First-principles data

Calculations on β-InSe with PBE+D3(BJ) yield a cell parameter a of 4.018 Å and a unit cell dimension c of 16.82 Å. In experiments on it, a = 4.005, c = 16.66 Å (beta polytype, hexagonal, single crystal, X-ray diffraction). Calculations on a NiAs-type TiAs(11-20) slab (7.2 Å film) with DFT (PBEsol) yield an average nearest-neighbour interatomic distance of 2.500 Å, a vertical distance between the film's topmost and bottommost nuclei of 5.732 Å and a minimum atomic pair distance r<sub>min</sub> of 2.469 Å.